DFT results

| crystal | space group | functional | remark | formation energy per atom [eV/atom] | expt. |
|---|---|---|---|---|---|
| Mg2HgZn2Se5 | R3m | r2SCAN+D3(BJ) | doubtful: it includes the strain energy of another functional's geometry | -0.93 | - |
| ReAlSi | P4/nmm | DFT (PBEsol) | - | -0.52 | - |
| O8 Ti1 W2 | C2/m, monoclinic | rVV10 | - | -2.52 | - |
| Be2 Cd3 Se1 Te4 | I4̄m2, tetragonal | r2SCAN meta-GGA | - | -0.50 | - |
| H1 Rb3 Te1 | Pm3̄m, cubic | HSE06 hybrid DFT | - | -0.74 | - |
| Cd1 Hf1 O3 | Cmcm, orthorhombic | HSE06 hybrid DFT | - | -2.48 | - |
| As4 Th3 | R3̄m, rhombohedral | PET-OMat-S (machine-learned potential) | - | -1.04 | - |
| Ge3 S1 Se5 | P3m1, trigonal | rev-vdW-DF2 | doubtful: it includes the strain energy of another functional's geometry | -0.15 | - |
| zinc-blende BeSe | - | r2SCAN+D3(BJ) | - | -0.93 | - |
| Fe3PbSn2 | P6/mmm | rev-vdW-DF2 | not the ground state | 0.09 | - |
| Zr2Ru3GeSi3 | Amm2 | r2SCAN meta-GGA | - | -0.58 | - |
| Mg1 P1 Sb1 Sn1 | I2₁2₁2₁, orthorhombic | OFR2 | doubtful: it includes the strain energy of another functional's geometry | -0.22 | - |
| AcAgOS | P4/nmm | r2SCAN meta-GGA | - | -2.23 | - |
| Al2 I6 Sn1 | R3, rhombohedral | PBEsol+D3(BJ) | doubtful: it includes the strain energy of another functional's geometry | -0.83 | - |
| TaNb2Ag6In3 | Cmmm | r2SCAN meta-GGA | - | 0.18 | - |
| Ag1 Bi1 Br5 Cl1 Fr2 | I4mm, tetragonal | DFT (PBEsol) | - | -1.26 | - |
| Rh2ZnIn | P4/mmm | optB88-vdW | - | -0.39 | - |
| Br1 Cl1 F2 Pb2 | P4mm, tetragonal | PET-MAD-S 1.6 (machine-learned potential) | - | -2.00 | - |
| Mg2 N3 Nb1 | C2/c, monoclinic | r2SCAN meta-GGA | - | -1.24 | - |
| RhCu2Al4 | R-3m | DFT (PBEsol) | - | -0.44 | - |
| Ca2 Ga1 Li3 | Cm, monoclinic | PET-OMat-S (machine-learned potential) | - | -0.15 | - |
| Ru2Al2Ge | P-3m1 | MACE-MPA-0 (machine-learned potential) | - | -0.39 | - |
| Al2C3N6 | R-3c | SevenNet-l3i5 (machine-learned potential) | - | -0.51 | - |
| ordered CdS₀.₅Se₀.₅ | Pmn2₁, orthorhombic | PET-OMat-S (machine-learned potential) | - | -0.63 | - |
| ScPtAu | I4mm | PET-OMat-S (machine-learned potential) | - | -0.93 | - |
| Au1 Zn1 Zr2 | P4mm, tetragonal | rSCAN | doubtful: it includes the strain energy of another functional's geometry | -0.38 | - |
| MgRh3B | P63/mmc | r2SCAN meta-GGA | - | -0.40 | - |
| Al1 As1 In2 P2 | Cm, monoclinic | r2SCAN+D4 | doubtful: it includes the strain energy of another functional's geometry | -0.46 | - |
| zinc-blende BP | F4̄3m, cubic | DFT-LDA | - | -0.45 | formation enthalpy = -115.5 kJ/mol (298 K, fluorine combustion calorimetry) |
| Ca2LaInN | P4/mmm | HSE06 hybrid DFT | - | -0.78 | - |
| Mo1 S6 Sn2 | R3̄, rhombohedral | HSE06 hybrid DFT | doubtful: it includes the strain energy of another functional's geometry | -0.35 | - |
| Ga1 Hf4 Rh1 | P4/mmm, tetragonal | PET-MAD-S 1.6 (machine-learned potential) | - | -0.49 | - |